Simulation summary

Calculations on the (0 1 0) surface of Ta₂O₅ [Cmmm] (13.0 Å thick) with DFT (PBE) yield an ionization energy of 5.57 eV.
With DFT (PBEsol), we obtain for a (001)-cut slab of Ni₂Cu₃ (slab thickness ca. 12 Å, Miller indices {110} in the underlying cubic lattice, Ag substitution at the outermost Cu positions) a mean distance to the nearest neighbour of 2.465 Å, a height between the outermost atoms of 11.62 Å and a distance from a replaced site to the nearest atom of the rest of the film of 2.636 Å.
Calculations on the (11-20) surface of Si2CGe [P3m1] (7.0 Å film) with DFT (PBE) (remark: doubtful: the gap is so narrow that the bands may be crossed or inverted) yield a calculated smallest direct gap of 0.272 eV.
Calculations on the (112̄0) surface of Cd₂HgS₂Te [P3m1] (8.6 Å thick) with DFT (PBEsol) yield an electron affinity of 4.27 eV.
Measurements on C (graphene) find a work function of 4.5 eV (monolayer, neutral graphene). Calculations on a 2D sheet of C [R3̄m] (N = 2 layers) with r2SCAN meta-GGA (remark: doubtful) yield a work function of 4.33 eV.
With RPBE, we obtain for a (010)-cut slab of ordered W₀.₅Mo₀.₅Si₂ (thickness ≈ 8 Å, indexed as {001} in the underlying tetragonal cell) (remark: doubtful) a density of states within about 0.2 eV of the Fermi level of 0.452 states/eV per atom.
Experimentally, the (110) surface of GaAs (F-43m) has an electron affinity of 4.07 eV (single crystal, (110) face, photoelectric threshold minus gap). Calculations on the (1 1 0) surface of zinc-blende GaAs (4.1 Å thick) with rSCAN yield an electron affinity of 3.78 eV.
With DFT (PBE), we obtain for α-TiCl3 [R-3] a density of states within about 0.2 eV of the Fermi level of 0.670 states/eV per atom, a spin polarisation near the Fermi level of 99.99 % and a largest spin moment on one atom of 0.922 μB.
Calculations on a sheet of AlOCl [Pmmn] (2 layers) with DFT-LDA yield an ionization energy of 7.99 eV.
With DFT-LDA, we obtain for neutral Cd_Se (next to 1 Cd and 3 Zn) in Cd₃ZnS₂Se₂ [P3m1] (simulation box of 32 atoms) a calculated widest gap near the Fermi level of 0.958 eV and a calculated gap between filled and empty levels of 0.147 eV.
Calculations on the (0 0 1) surface of cotunnite-type SrH₂ (14.4 Å thick) with optB88-vdW yield an electron affinity of 1.47 eV.
With DFT (PBEsol), we obtain for the (0 1 0) surface of ordered Hf₀.₅Ti₀.₅O₂ [P2₁/m] (5.5 Å thick) (remark: doubtful: it includes the strain energy of another functional's geometry) a surface energy of 1.28 J/m2.
Calculations on Pb_Zr in ordered Hf₀.₅Zr₀.₅N [P1̄] (1 of 8 replaced) with DFT (PBE) yield a substitution energy of 6.67 eV.
Calculations on neutral V_P (3-fold site) in AlB₃N₂P₂ [Cm] (simulation box of 32 atoms) with r2SCAN meta-GGA yield a calculated widest gap near the Fermi level of 0.685 eV and a calculated gap between filled and empty levels of 0.128 eV.
Calculations on Sn_Sb (site 3 of 4) in a sheet of Sb₄S₃SeTe₂ (1 of 16 replaced) with DFT (PBE) (remark: doubtful) yield an electron affinity of 4.92 eV.
Calculations on a (010) film of NiCu5 (about 11 Å thick, with Au for the outermost Cu) with DFT (PBEsol) yield a work function of 5.21 eV.
Calculations on a neutral Si vacancy in willemite-II Si3N4 [I-43d] (28-atom cell, N-rich) with PET-OMat-S (machine-learned potential) yield a defect formation energy of 7.61 eV.
Experiment gives bulk SiO2 (P42/mnm) an optical gap of 8.75 eV (single crystal, 290 K, optical absorption threshold). With vdW-DF-cx, we obtain for the (0001) surface of alpha-quartz SiO₂ [P3₂21] (9.1 Å thick) a calculated smallest direct gap of 3.763 eV.
With WC, we obtain for InAlO3 [R3m] (remark: doubtful: it includes the strain energy of another functional's geometry) an energy of formation of -2.32 eV/atom.
Calculations on the (1 1 0) surface of HfSnS₄ [Imma] (10.3 Å thick) with DFT (PBE) yield an ionization energy of 6.23 eV.
Calculations on Ir₂PtAl₄ [C2/m] with DFT (PBE) (remark: doubtful: the cell and its end members may not have kept one structure) yield an energy of mixing from Ir3Al4 and Pt3Al4 in the C2/m structure of -1.918 meV/atom.
Calculations on In₄Al₄S₃Se₅ [Pm] with PET-OMAD-S+D3(BJ) (machine-learned potential) yield a volume of 24.3 Å³/atom.
Calculations on MnFeCo₅Ni [P4/mmm] with PET-OMat-S (machine-learned potential) yield a volume of 10.9 Å³/atom.
Calculations on the (0 1 0) surface of MnP-type PdSi [Pnma] (3.5 Å thick) with DFT (PBEsol) yield a mean distance to the nearest neighbour of 2.332 Å, a distance between the film's outermost nuclei of 1.464 Å and a shortest distance between two atoms of 2.332 Å.